{"compound": "Pd3Ni4", "space_group": "R3m", "system": "spins alternating (11-20) planes", "method": "DFT-PBEsol", "net moment [μB/atom]": 0.0}
{"compound": "KCuCrN2", "space_group": "P-4m2", "method": "optB88-vdW", "largest spin moment on one atom [μB]": 2.026}
{"compound": "WC-type NbN", "space_group": "P-6m2", "system": "-4.5% biaxial strain in the (0001) plane", "method": "DFT-r2SCAN", "lattice constant a [Å]": 2.820, "lattice constant c [Å]": 2.928, "density [g/cm³]": 8.804, "mean distance to the nearest neighbour [Å]": 2.190, "shortest distance from N to its first shell of neighbours [Å]": 2.190, "longest distance from N to its first shell of neighbours [Å]": 2.190, "measured": "unstrained NbN (NaCl type, Fm-3m): density = 8.4 g/cm³; unstrained NbN (P-6m2): a = 2.94, c = 2.79 Å (diffraction)"}
{"compound": "Cd3SiS", "space_group": "P3m1", "method": "MACE-MPA-0 (machine-learned potential)", "remark": "doubtful: it relaxed to a cell whose proportions differ from the given one's by over 8%; without LO-TO splitting", "top optical phonon [cm-1]": 211}